[DFT (PBEsol)] Mg4SSe2Te in P3m1: energy of formation = -1.14 eV per atom
[PET-OMAD-S+D3(BJ) (machine-learned potential)] tausonite (TiSrO3): lowest optical phonon at the zone centre (negative if imaginary) = 70.79 cm⁻¹
[DFT-LDA] ordered Ge0.5Si0.5O2 in No. 4: lattice constant a = 4.863 Å, lattice constant b = 4.890 Å, lattice constant c = 6.865 Å, density = 3.350 g/cm³, mean distance to the nearest neighbour = 1.667 Å, β of the conventional cell = 90.11 °
[HSE03] ScY2AlO6 in R3: calculated smallest direct gap = 6.015 eV
[DFT (PBEsol)] In3As2Sb in No. 156: volume = 30.3 Å³ per atom
[DFT (PBEsol)] BaScIr6Si4 in P6/mmm, at 6 GPa: lattice constant a = 5.523 Å, lattice constant c = 7.261 Å, density = 12.54 g/cm³, mean distance to the nearest neighbour = 2.526 Å, shortest distance from Sc to its first shell of neighbours = 3.189 Å, longest distance from Sc to its first shell of neighbours = 3.630 Å
[r2SCAN meta-GGA] CuPt-ordered InAs0.5Sb0.5 in No. 160: energy of formation = -0.29 eV per atom
[DFT (PBE)] ZrSiC2 in No. 156: bulk modulus = 158 GPa
[r2SCAN meta-GGA] stannite SnZnCu2Se4: lattice constant a = 5.690 Å, lattice constant c = 11.42 Å, density = 5.632 g/cm³, mean distance to the nearest neighbour = 2.439 Å, shortest distance from Zn to its first shell of neighbours = 2.473 Å, longest distance from Zn to its first shell of neighbours = 2.473 Å [experiment: a = 5.688, c = 11.401 Å (powder XRD), density 5.67 g/cm³ (stannite, 298 K)]
[HSE06 hybrid DFT] GaScCu2O4 in No. 162: calculated band gap = 2.86 eV
[PW91] Sc2MnSiN4 in P-6m2: net moment = 0.53 μB per atom
[DFT (PBE)] ScNaSTe in No. 10, Pm ordering, 67% unlike pairs: volume = 23.1 Å³ per atom
[DFT (PBEsol)] NbLi2PO6 in No. 146: density = 4.094 g/cm³, mean distance to the nearest neighbour = 1.805 Å, lattice constant a = 4.910 Å, lattice constant c = 13.62 Å, mean distance from the P site to its 6 nearest neighbours = 1.727 Å
[DFT (PBEsol)] ordered PbS0.5Se0.5, two-dimensional structure (remark: doubtful): ionization potential = 4.30 eV
[DFT (PBE)] monoclinic Mo2ZrO8 in No. 15, +2% strain applied along the [100] axis: lattice constant a = 11.73 Å, lattice constant b = 7.980 Å, lattice constant c = 7.583 Å, density = 4.592 g/cm³, mean distance to the nearest neighbour = 1.842 Å, shortest distance from Zr to its first shell of neighbours = 2.147 Å [experiment: Mo2ZrO8 (C2/c): a = 11.424, b = 7.93, c = 7.461 Å (single crystal, 293 K, single-crystal X-ray diffraction, on the paper's own axes); unstrained Mo2ZrO8 (monoclinic, C2/c): density 4.771 g/cm³ (powder, X-ray density, X-ray diffraction)]
[PBE+U] CuPd8Nb2Gd in No. 139: lattice constant a = 4.008 Å, lattice constant c = 24.33 Å
[r2SCAN meta-GGA] NbReS2Se2 in P3m1: density of states within about 0.2 eV of the Fermi level = 0.709 states/eV per atom
[AM05] Pb6C5Ge in P3m1 (remark: doubtful: it includes the strain energy of another functional's geometry): energy of formation = 1.38 eV per atom
[HSE06 hybrid DFT] Ca2FeTaO6 in P4/mmm (remark: doubtful): net moment = 0.50 μB per atom
[PET-OMAD-S (machine-learned potential)] HfZrTiN3 in P3m1: energy of formation = -1.94 eV per atom
[BLYP] OsNbO4 in No. 65: density of states within about 0.2 eV of the Fermi level = 0.543 states/eV per atom
[DFT (PBE)] SnCuSc2N4 in No. 187: volume = 13.6 Å³ per atom
[PBE+D3(BJ)] InSbSe3 in No. 160, at the lattice parameters of BiSbSe3: mean distance to the nearest neighbour = 2.794 Å, mean distance from the In site to its 6 nearest neighbours = 2.831 Å
[DFT-LDA] wurtzite InP: shear modulus (Hill average) = 33.42 GPa, Young's modulus (Hill average) = 86.61 GPa, energy relative to the zinc blende structure = 6.80 meV/atom, Poisson's ratio (Hill average) = 0.296, Vickers hardness (empirical estimate) = 5.047 GPa [experiment: InP (F-43m): shear modulus 34 GPa, Young's modulus 89 GPa; InP (zincblende, F-43m): Poisson's ratio 0.369 (300 K, stress and strain within {111} plane; derived from measured elastic constants, ultrasonic wave velocity), Knoop hardness 535 kgf/mm² (300 K)]
[bond-order (force field)] wurtzite CdTe, biaxial ε_∥ = -1%, (11-20) plane: energy relative to the unstrained cell = 1.336 meV/atom, mean in-plane stress, positive in tension = -0.624 GPa
[SevenNet-0 (machine-learned potential)] Pb2SeCTe5 in No. 156 (remark: doubtful: it includes the strain energy of another functional's geometry): energy of formation = 0.42 eV per atom
[DFT (PBEsol)] ordered Mg0.25Cd0.5Zn0.25S in No. 156: mean electron mass = 0.17 electron masses
[r2SCAN meta-GGA] Mo in Im-3m: volume = 15.7 Å³ per atom [experiment: volume 15.59 Å³/atom (diffraction)]
[DFT (PBE)] AlCuCoTi in No. 47, at the lattice parameters of TiCoPtAl: density of states within about 0.2 eV of the Fermi level = 0.935 states/eV per atom, mean Fermi velocity = 2.864 10⁵ m/s, largest spin moment on one atom = 0.002 μB
[PBE+U] Eu2BO3Br in P21/c: largest spin moment on one atom = 6.730 μB
[r2SCAN meta-GGA] ordered Hf0.5Zr0.25Ti0.25O2 in No. 111, +2.4% (001) biaxial strain, out-of-plane dimension fixed: mean distance to the nearest neighbour = 2.014 Å, shortest distance from Zr to its first shell of neighbours = 2.110 Å, longest distance from Zr to its first shell of neighbours = 2.397 Å
[r2SCAN meta-GGA] Ti5Ga4 in P63/mcm, -2.4% biaxial strain in the (0001) plane: volume = 15.4 Å³ per atom [experiment: unstrained Ti5Ga4 (P63/mcm): volume 16.21 Å³/atom (diffraction)]